Computed values

* RbPaF6 in Cmme, #67, at 2.5 GPa: r²SCAN+D3(BJ) lattice parameter a 7.792 Å, cell parameter along the b axis 10.09 Å, c 6.731 Å, mass density 5.405 g/cc, mean NN distance 2.241 Å, minimum distance from F to its nearest neighbors 2.105 Å [experiment: RbPaF6 (Cmme): a = 8.048, b = 12.025, c = 5.861 Å (X-ray diffraction, on the paper's own axes)]
* FeSb2O6 in P4_2/mnm, #136: r2SCAN meta-GGA lattice parameter a 4.683 Å, c 9.414 Å, mass density 6.359 g/cc, mean NN distance 2.011 Å